Simulation summary

| compound | symmetry | case | functional | remark | result | measured |
|---|---|---|---|---|---|---|
| (11-20)-oriented trigonal GaBAs<sub>2</sub> surface | P3m1 | 7.3 Å film | r2SCAN meta-GGA | - | EA 4.1 eV | - |
| (001)-oriented orthorhombic SnSrO<sub>3</sub> surface | Pnma | 8.6 Å film | DFT (PBEsol) | - | E<sub>vac</sub> − E<sub>VBM</sub> 6.0 eV | SnSrO3 (Pnma): ionisation energy = 8.024 eV (film, 11 nm, in situ UPS) |
| Hf4SiN3 | P63/mmc | - | DFT (PBEsol) | doubtful: the k-mesh, or the interpolation on it, may be too coarse | density of states N(E) averaged over approximately E<sub>F</sub> ± 0.4 eV 0.364 states/eV per atom | - |
| monoclinic InHf<sub>4</sub>N | P2/m | tin at the hafnium position (Sn<sub>Hf</sub>) (site 3 of 5), 6.25% Sn | AM05 | doubtful: the average over energy may be far from the value at the Fermi level itself, and can even change the other way | density of states N(E) averaged over approximately E<sub>F</sub> ± 0.4 eV 0.597 states/eV per atom | - |
| MgLa2Pt3Sn4 | C222 | Ga substituting for Sn (site 3 of 3), 1 in 12 | PET-OMAD-S (machine-learned potential) | - | substitution energy E<sub>sub</sub> 0.0 eV | - |
| cubic Ag<sub>3</sub>ZrS<sub>4</sub> | P-43m | neutral sulfur vacancy (V<sub>S</sub>), 32-atom cell | r2SCAN meta-GGA | - | avg. 1NN radial relaxation around the defect (+ outward, − inward) 0.425 Å; maximum change in position of a host atom 0.637 Å | - |
| Co2ZrGe2 | I4/mmm | (100) surface, 7.5 Å film | HSE06 hybrid DFT | - | density of states N(E) averaged over approximately E<sub>F</sub> ± 0.2 eV 0.433 states/eV per atom | - |
| (11-20)-oriented hexagonal Y<sub>4</sub>ZnC<sub>2</sub>Bi surface | P-6m2 | 3.6 Å film | r2SCAN meta-GGA | - | mean NN distance 2.476 Å; distance between the top and bottom atomic planes of the slab 2.071 Å; shortest interatomic distance 2.257 Å | - |
| Ta5Mo4Pt | P4/mmm | (110) surface, 4.6 Å film | r²SCAN+SOC | - | electron work function 4.6 eV | - |
| (110)-oriented tetragonal AuO surface | I4<sub>1</sub>/a | 7.2 Å film | HSE06 hybrid DFT | - | E<sub>vac</sub> − E<sub>VBM</sub> 6.5 eV | - |
| tetragonal PdPt<sub>2</sub> | I4/mmm | neutral platinum vacancy (V<sub>Pt</sub>), 27-atom cell, Pd-rich | PET-OMat-S (machine-learned potential) | - | defect formation enthalpy ΔH<sub>f</sub> 0.9 eV | - |
| Ta6FeRu | C2/m | - | HSE06 hybrid DFT | - | density of states N(E) averaged over approximately E<sub>F</sub> ± 0.4 eV 0.499 states/eV per atom | - |